Simulation summary

CaNiSb2 in P4/nmm, no. 129, (100)-oriented surface, slab thickness = 8.6 Å by DFT-LDA (remark: doubtful: it includes the strain energy of another functional's geometry) => surface energy 0.80 J/m²
orthorhombic bismuth metasilicate in Cmc2_1, no. 36 by r2SCAN meta-GGA => lattice parameter along the a axis 15.24 Å, cell parameter along the b axis 5.492 Å, lattice parameter c 5.339 Å, density 7.819 g/cc, average distance from each atom to its closest neighbor 1.896 Å, avg. distance from Si to its 4 NNs 1.636 Å; vs experiment: a = 15.19, c = 5.314 Å (on the paper's own axes)